Q: What does DFT (r2SCAN) give for Pd5Cu4In (P4/mmm)?
A: The electrons per atom (filled shells, In 5p) is 2.1 and the band centre from the Fermi level (filled shells, In 5p) is -4.19 eV.

Task: estimate the DFT (r2SCAN) result for LaMnNiP2 (I-4m2).
Answer: colour CIELAB (L*) 74, colour CIELAB (a*) -2, colour CIELAB (b*) 5 and colour CIELAB (C*) 5

Task: estimate the DFT (r2SCAN) result for ZrNbGe (#129).
Answer: absorption of a small sphere in water (400 to 700 nm) 12 μm²/μm³ and absorption of a small sphere in water (700 to 1350 nm) 5.2 μm²/μm³

Q: What does DFT (r2SCAN) give for Pd2Au3Al2 (#12)?
A: The mean Bader charge (Pd) is -0.85 e, the mean Bader charge (Au) is -0.70 e and the mean Bader charge (Al) is 1.90 e.

Task: estimate the DFT (r2SCAN) result for Mn4Pt15Al (#123).
Answer: magnetic moment 0.91 μB/atom

Task: estimate the DFT (r2SCAN) result for HfZrRu2 (P4/mmm).
Answer: mean Bader charge (Hf) 1.55 e, mean Bader charge (Zr) 1.58 e and mean Bader charge (Ru) -1.57 e

Q: What does r²SCAN+rVV10 give for C15H12F2O2 (#2)?
A: The mean Bader charge (C) is 0.19 e, the mean Bader charge (H) is 0.07 e, the mean Bader charge (O) is -1.18 e and the mean Bader charge (F) is -0.69 e.

Task: estimate the DFT (r2SCAN) result for HfMnNiAl5 (#107).
Answer: colour CIELAB (L*) 79, colour CIELAB (a*) 0.00, colour CIELAB (b*) 4 and colour CIELAB (C*) 4

Task: estimate the DFT (r2SCAN) result for Ba4LaPt3O12 (#12).
Answer: resistivity times mean free path along worst axis 193 ×10⁻¹⁶ Ω m² and spin polarisation of current -89 %

Q: What does DFT (r2SCAN) give for VIrPtZn (P4mm)?
A: The permittivity at 633 nm (ε1) is -4.3 and the permittivity at 633 nm (ε2) is 32.

Q: What does hybrid DFT (HSE06) give for Ba4CaU3O12 (C2/m)?
A: The calculated band gap is 1.76 eV.

Task: estimate the hybrid DFT (HSE06) result for KPbCu2Br6 (P1).
Answer: calculated band gap 0.10 eV

Q: What does DFT (r2SCAN) give for Hf4IrPt3 (#25)?
A: The reflectance (450 nm) is 47 %, the reflectance (550 nm) is 49 %, the reflectance (633 nm) is 51 % and the reflectance (650 nm) is 51 %.

Task: estimate the DFT (r2SCAN) result for Sr2VO3(PO4) (#8).
Answer: bulk modulus 71 GPa

Task: estimate the DFT (r2SCAN) result for ZrAg3In (#63).
Answer: electrons per atom (filled shells, Zr 4d) 3.2, band centre from the Fermi level (filled shells, Zr 4d) -2.08 eV, electrons per atom (filled shells, Ag 4d) 9.8, band centre from the Fermi level (filled shells, Ag 4d) -5.24 eV, electrons per atom (filled shells, In 5s) 1.3 and band centre from the Fermi level (filled shells, In 5s) -6.30 eV

Task: estimate the r²SCAN+rVV10 result for CdPuCl6 (#12).
Answer: band centre from the valence band top (filled shells, Cl 3p) -1.76 eV

Q: What does DFT (r2SCAN) give for GdHg3 (#194)?
A: The electrons per atom (filled shells, Gd 5d) is 2.8, the band centre from the Fermi level (filled shells, Gd 5d) is -2.38 eV, the electrons per atom (filled shells, Gd 4f) is 7.1, the band centre from the Fermi level (filled shells, Gd 4f) is -6.04 eV, the electrons per atom (filled shells, Hg 5d) is 9.9 and the band centre from the Fermi level (filled shells, Hg 5d) is -7.67 eV.

Q: What does DFT (r2SCAN) give for Y11Pt4Ga9 (#65)?
A: The mean Bader basin volume (Y) is 16.4 Å³, the mean Bader basin volume (Pt) is 26.9 Å³ and the mean Bader basin volume (Ga) is 27.0 Å³.

Q: What does r²SCAN+rVV10 give for Ba2LaGaSe5 (Cmc21)?
A: The hole mass (along b) is 0.35 m_e, the hole mass (along a) is 2.5 m_e and the hole mass (along c) is 3.4 m_e.

Q: What does DFT (r2SCAN) give for SmScGe (#139)?
A: The shear modulus is 50.4 GPa, the Young's modulus is 123 GPa, the Poisson ratio is 0.22, the density is 6.15 g/cm³, the hydrostatic bulk modulus is 73.7 GPa and the universal anisotropy index is 0.22.

Q: What does DFT (r2SCAN) give for NbNi2Al5 (#139)?
A: The elastic constant (C11) is 277 GPa, the elastic constant (C12) is 68.7 GPa, the elastic constant (C13) is 100 GPa, the elastic constant (C33) is 246 GPa, the elastic constant (C44) is 114 GPa and the elastic constant (C66) is 90.8 GPa.

Q: What does r²SCAN+U+rVV10 give for TlAuVCl6 (P1)?
A: The effective density of valence states at 300 K is 1.2e+20 per cm³, the distance to the next valence band of its spin is 0.16 eV and the distance to the valence top of the other spin is 0.19 eV.

Task: estimate the DFT (r2SCAN) result for Ta14NbRu (#65).
Answer: absorption of a small sphere in water (400 to 700 nm) 15 μm²/μm³ and absorption of a small sphere in water (700 to 1350 nm) 4.9 μm²/μm³

Q: What does r²SCAN+U shifted to the HSE06 gap give for CsCeIn2Cl6 (R3)?
A: The refractive index at 589 nm (across c) is 1.73 and the refractive index at 589 nm (along c) is 1.72.

Q: What does r²SCAN shifted to the HSE06 gap give for Gd3CuGeS7 (#173)?
A: The refractive index at 589 nm (across c) is 2.79 and the refractive index at 589 nm (along c) is 2.71.

Task: estimate the DFT (r2SCAN) result for Cu2InSnS4 (I-42m).
Answer: electrons per atom (filled shells, Cu 3d) 9.7, band centre from the Fermi level (filled shells, Cu 3d) -2.41 eV, electrons per atom (filled shells, In 5s) 1.0, band centre from the Fermi level (filled shells, In 5s) -7.70 eV, electrons per atom (filled shells, In 5p) 1.5 and electrons per atom (filled shells, Sn 5s) 1.7

In experiments on SrAl2O4 (P21), the band gap is 6.5 eV.
Q: What does hybrid DFT (HSE06) give for SrAl2O4 (#62)?
A: The calculated band gap is 6.25 eV.

Q: What does DFT (r2SCAN) give for Sc4Ru2RhSn (#166)?
A: The field gradient Vzz (Ru) is -1.96 ×10²¹ V/m², the field gradient's asymmetry (Ru) is 0.00, the quadrupole coupling size (Ru) is 21.8 MHz, the highest NQR line (Ru) is 6.55 MHz, the field gradient Vzz (Rh) is 2.52 ×10²¹ V/m² and the field gradient's asymmetry (Rh) is 0.00.

Q: What does DFT (r2SCAN) give for TiMnRhSn (#216)?
A: The log moment slope with log volume is 0.92 and the hydrostatic bulk modulus is 145 GPa.

Q: What does DFT (r2SCAN) give for Pt3Al2 (#139)?
A: The plasma frequency is 6.74 eV, the rms Fermi velocity is 9.02 ×10⁵ m/s, the resistivity times mean free path is 9.97 ×10⁻¹⁶ Ω m², the lowest plasma frequency is 5.47 eV, the highest plasma frequency is 7.30 eV and the resistivity times mean free path along best axis is 8.44 ×10⁻¹⁶ Ω m².

Q: What does r²SCAN+rVV10 shifted to the HSE06 gap give for KGaZrCl6 (#102)?
A: The onset of direct absorption at 1 per μm is 3.67 eV, the calculated onset above band gap is 0.03 eV, the onset of direct absorption at 10 per μm is 3.68 eV, the direct absorption at 589 nm is 0.00 per μm and the efficiency of an ideal solar cell 0.5 μm thick by direct absorption is 0.6 %.

Task: estimate the r²SCAN+rVV10 result for ordered BiSI0.5Cl0.5 (#25).
Answer: mean Bader basin volume (Bi) 22.2 Å³, mean Bader basin volume (S) 30.6 Å³, mean Bader basin volume (I) 48.0 Å³ and mean Bader basin volume (Cl) 33.5 Å³